We ran HSE06 hybrid DFT on ZnSn5 (space group Cmmm) and found that its computed band gap is 0.00 eV.
When 1T-tin(IV) selenide is calculated with r²SCAN+D3(BJ), the computed band gap is 0.93 eV. Experimentally, it has a band gap of 1.02 eV.
When Al2InZn2 (space group I4/mmm, tetragonal) is calculated with HSE06 hybrid DFT, the computed band gap is 0.00 eV.
When AsClSr2 (space group R-3m, rhombohedral) is calculated with r2SCAN meta-GGA, the lowest optical phonon at the zone centre (negative if imaginary) is 88.27 cm⁻¹, the mean lattice thermal conductivity at 300 K is 1.438 W/(m K), the lattice thermal conductivity across the c axis at 300 K is 1.683 W/(m K), the lattice thermal conductivity along the c axis at 300 K is 0.946 W/(m K) and the mean lattice thermal conductivity at 300 K with a single isotope of each element is 1.443 W/(m K).
When InSnSb (space group P3m1) (on the lattice of AuSnSb) is calculated with DFT-LDA (remark: doubtful), the mean Fermi velocity is 9.616 10⁵ m/s.
When Fe2PdPt (space group Cmmm, orthorhombic) is calculated with PET-OMat-S (machine-learned potential), the energy of formation is -0.15 eV/atom.
When boron monoselenide (space group Fmm2, orthorhombic) is calculated with LDA (VWN), the computed smallest direct gap is 2.874 eV.
When LaO6SbSr2 (space group C2/m, monoclinic) is calculated with DFT (PBEsol), the lowest optical phonon at the zone centre (negative if imaginary) is 69.20 cm⁻¹, the mean electronic relative permittivity is 4.097 and the long-wavelength refractive index (mean over directions) is 2.024.
When Br3Cd2Cl3 (space group C2, monoclinic) (at 1 GPa) is calculated with HSE06 hybrid DFT, the computed band gap is 3.69 eV.
When zinc(II) selenide (space group R3m, rhombohedral) is calculated with DFT (PBEsol), the volume is 22.4 Å³/atom. Experiment gives ZnSe (F-43m) a volume of 22.55 Å³/atom (diffraction).
We ran r²SCAN+rVV10 on Pt5Tl (space group Cmmm) and found that its density of states within about 0.2 eV of the Fermi level is 0.928 states/eV per atom.
When CdS2Sn (space group R-3m, rhombohedral) is calculated with r2SCAN meta-GGA (remark: without LO-TO splitting), the top optical phonon is 245 cm-1.